cubic AlSb (F-43m, no. 216)
functional: an independent-particle absorption spectrum (r2SCAN, shifted to HSE06's gap)
calculated offset of the absorption edge above E<sub>g</sub>: 0.52 eV
birefringence at 589 nm: 0.000
index of refraction at 589 nm: 3.71
experiment: refractive index = 3.445 (at 1100 nm, 300 K, transmission and reflectance)

trigonal Ga<sub>4</sub>ZrC<sub>4</sub> (P-3m1, no. 164)
functional: r²SCAN
formation energy: 0.12 eV per atom

monoclinic Nb<sub>2</sub>MnMg<sub>2</sub>O<sub>8</sub> (C2/c, no. 15)
functional: Boltzmann equation in r2SCAN+U
proportion of κ<sub>lat</sub> due to intermode phonon tunnelling at 300 K (Boltzmann transport, r²SCAN+U): 12.69 %
mean relative phonon linewidth at 300 K (r2SCAN+U): 1.8 %

hexagonal ZnNiU (P-62m, no. 189)
functional: r²SCAN
formation energy: -0.20 eV per atom

monoclinic ordered K<sub>0.5</sub>Na<sub>0.5</sub>MgSi<sub>2</sub>O<sub>5</sub>F (C2/m, no. 12)
functional: r²SCAN
V/N: 12.1 Å³/atom
experiment: volume = 12.02 Å³/atom (diffraction)

orthorhombic RuAs (Pnma, no. 62), (101)-oriented surface
functional: r²SCAN
vacuum work function: 4.97 eV

hexagonal Ir<sub>3</sub>ScB<sub>2</sub> (P-62m, no. 189)
functional: r2SCAN, for the best-conducting or the mean polarisation
remark: above a zero of ε1 at 0.67 eV that is too damped to count
E<sub>pl</sub> of the lowest plasmon mode (best-conducting or average polarization): 19.03 eV

Mg2AsN3 (Cmc21)
functional: strained cells' stresses (r2SCAN)
longitudinal elastic constant c<sub>l</sub> (input to AMSET): 245 GPa

triclinic Al<sub>3</sub>Sr<sub>3</sub>N<sub>5</sub> (P-1, no. 2)
functional: r²SCAN
maximum directional lattice thermal conductivity at 300 K from the Boltzmann transport equation with r2SCAN: 6.44 W m-1 K-1

Mg4CdTe5 (P3m1)
functional: Boltzmann equation in r2SCAN+rVV10
r2SCAN Boltzmann-transport lattice thermal conductivity anisotropy (highest/lowest direction) at 300 K: 1.68
smallest principal value of the lattice thermal conductivity tensor at 300 K from the Boltzmann transport equation with r²SCAN: 3.95 W m-1 K-1
average phonon broadening relative to mode frequency at 300 K from the BTE with the r2SCAN functional: 1.20 %
direction-averaged lattice thermal conductivity κ<sub>L</sub> at 300 K from dispersion-corrected r2SCAN: 5.74 W m-1 K-1

calcium ferrite-type MgAl2O4 (Pnma)
functional: r²SCAN
calculated bandgap: 6.24 eV

rhombohedral Ba<sub>3</sub>As<sub>2</sub>O<sub>8</sub> (R-3m, no. 166), (0001)-oriented surface
functional: r2SCAN+rVV10
specific surface energy: 0.67 J m⁻²

VP2 (C2/m)
functional: r²SCAN
V/N: 13.6 Å³/atom

tetragonal Rh<sub>2</sub>SrP<sub>2</sub> (I4/mmm, no. 139)
functional: Meep, on r2SCAN
extinction ratio of the wire-grid polarizer at 365 nm: 21.6 dB
optical transmittance of the wire grid at a wavelength of 365 nm: 66 %

monoclinic Cu<sub>5</sub>Ni<sub>2</sub>La<sub>5</sub> (C2/m, no. 12), (001)-oriented surface, non-spin-polarized
functional: r²SCAN
specific surface energy: 0.98 J m⁻²

orthorhombic NiYSi<sub>3</sub> (Cmmm, no. 65)
functional: r²SCAN
crystallographic density D<sub>x</sub>: 4.74 g/cm3
energy above the lowest-energy combination of other phases: -12 meV per atom
crystal binding energy relative to isolated atoms: 5.26 eV per atom
density of states at the Fermi level: 0.25 per eV per atom